DFT results

C₁₀F₈ in P2₁/c, no. 14, uniaxial [010] strain of +1.6% | rVV10 | average volume per atom: 12.0 Å³/atom; vs observed: unstrained C10F8 (P21/c): volume = 11.76 Å³/atom (100 K, diffraction)
ZnCdVN3 in Cm | r²SCAN | average volume per atom: 12.8 Å³/atom
Ag3TaSSe3 in R3m, -2% biaxial strain in the (11-20) plane | r²SCAN | average volume per atom: 28.9 Å³/atom
Mg4WTe3O16 in C2, -2% biaxial strain in the (001) plane | r²SCAN | average volume per atom: 10.6 Å³/atom